How well do first-principles methods describe C5H9N2O8Y (C2221)?

Volume: calculated: r2SCAN+rVV10 10.21 Å³/atom | expt.: 10.38 Å³/atom (296 K, diffraction)